Calculated properties

Within HSE06 hybrid DFT, BaGeCl4 [P21] is found to have a computed band-gap energy of 4.61 eV. Pb(AsF6)F3 [C2/c, #15] was studied in HSE06 hybrid DFT, where its computed band-gap energy equals 2.44 eV. Ag3NbTe4 [P-43m, #215] was studied in r²SCANh, where its computed band-gap energy equals 1.73 eV. tetragonal BiOI was studied in HSE06 hybrid DFT, where its computed band-gap energy equals 2.32 eV. In experiments on BiOI (P4/nmm), the band gap is 1.86 eV. Within r2SCAN meta-GGA, fluorite-type CuAl2 [Fm-3m] is found to have a computed band-gap energy of 0.00 eV. In the lab, CuAl2 (CuAl2 type, I4/mcm) shows a band gap of 0 eV (a metal, no gap). Mg10Pd11Au2 [I4/mmm] was studied in r2SCAN meta-GGA, where its computed band-gap energy equals 0.00 eV. Within vdW-DF3-opt2, Sc2PI2 [R-3m] is found to have a computed band-gap energy of 0.00 eV. Li3TaO4 [I-43m, #217] was studied in GW (G0W0 from r²SCAN), where its computed band-gap energy equals 7.15 eV. In the lab, Li3TaO4 (alloy, Fm-3m) shows a band gap of 4.65 eV. Within HSE06 hybrid DFT, PbMg(BO3)2 [R-3, #148] is found to have a computed band-gap energy of 3.67 eV. Within DFT (PBE), CaPtGe [Pnma, #62] is found to have a computed band-gap energy of 0.00 eV. Within r2SCAN meta-GGA, Ba2ZnPN [P21/m] is found to have a computed band-gap energy of 0.96 eV. Within rev-vdW-DF2, La2BiI2 [R-3m] is found to have a computed band-gap energy of 0.00 eV. Within HSE06 hybrid DFT, CsNa3U4Mo2O20 [P-1] is found to have a computed band-gap energy of 3.66 eV. Cu2BeSiSe4 [I-42m, #121] was studied in HSE06 hybrid DFT, where its computed band-gap energy equals 1.71 eV. Zn5TeSe4 [I-4m2] was studied in r²SCAN+rVV10, where its computed band-gap energy equals 1.59 eV. HgSO4 [Pmn21, #31] was studied in G0W0 with spin-orbit coupling, where its computed band-gap energy equals 3.88 eV. Experimentally, HgSO4 (Pmn21) has a band gap of 4.13 eV (298 K, UV-Vis-NIR transmittance). Rb6K2Nb2O9 [P-1, #2] was studied in DFT-LDA, where its computed band-gap energy equals 1.70 eV. Within DD-r²SCANH, thortveitite-type Mg2P2O7 is found to have a computed band-gap energy of 9.91 eV. Within HSE06 hybrid DFT, K2TiF6 [P63mc, #186] is found to have a computed band-gap energy of 7.21 eV. Within r2SCAN meta-GGA, Ni7Cd2B7 [Imma, #74] is found to have a computed band-gap energy of 0.00 eV. Within HSE06 hybrid DFT, LiAgI2 [I41/amd, #141] is found to have a computed band-gap energy of 2.42 eV. Ti2IrCuSn2 [I-42d] was studied in r2SCAN meta-GGA, where its computed band-gap energy equals 0.19 eV. Sc2CCl2 [R-3m, #166] was studied in HSE06 hybrid DFT, where its computed band-gap energy equals 1.67 eV. CaHPO4 [C2, #5] was studied in r2SCAN meta-GGA, where its computed band-gap energy equals 6.36 eV.